Calculated properties

* calcite-type ZnCO3, under 10 GPa pressure: DFT-PBEsol theoretical lowest direct bandgap 4.675 eV
* InGaAlN3 (space group P3m1), -0.8% biaxial strain in the (0001) plane: RPBE theoretical lowest direct bandgap 0.950 eV
* ZB InP, under uniaxial strain of +1.5% in the [001] direction: GW (G0W0 from PBE) theoretical lowest direct bandgap 1.222 eV; vs observed: unstrained InP (sphalerite, F-43m): band gap 1.35 eV (at Γ)
* KF (space group Fm-3m): GW (G0W0 from PBE) theoretical lowest direct bandgap 9.858 eV; vs observed: band gap 10.7 eV (rocksalt)
* ordered Mg0.5Zn0.5Se (space group P6_3mc): PBE0@PBE theoretical lowest direct bandgap 3.394 eV
* ordered Ga0.5Al0.5Sb (space group P-4m2), biaxially strained by +1.2% in the (001) plane: HSE06@PBE theoretical lowest direct bandgap 0.909 eV
* 3C-SiC, under uniaxial strain of +0.8% in the [110] direction: GFN1-xTB (tight binding) theoretical lowest direct bandgap 3.784 eV; vs observed: unstrained SiC (cubic, F-43m): smallest direct gap 6.0 eV (300 K)
* rutile GeO2 (space group P4_2/mnm), biaxially strained by -3.6% in the (001) plane: GW (G0W0 from PBE) theoretical lowest direct bandgap 4.168 eV; vs observed: unstrained GeO2 (rutile, P42/mnm): band gap 4.68 eV (10 K, optical absorption)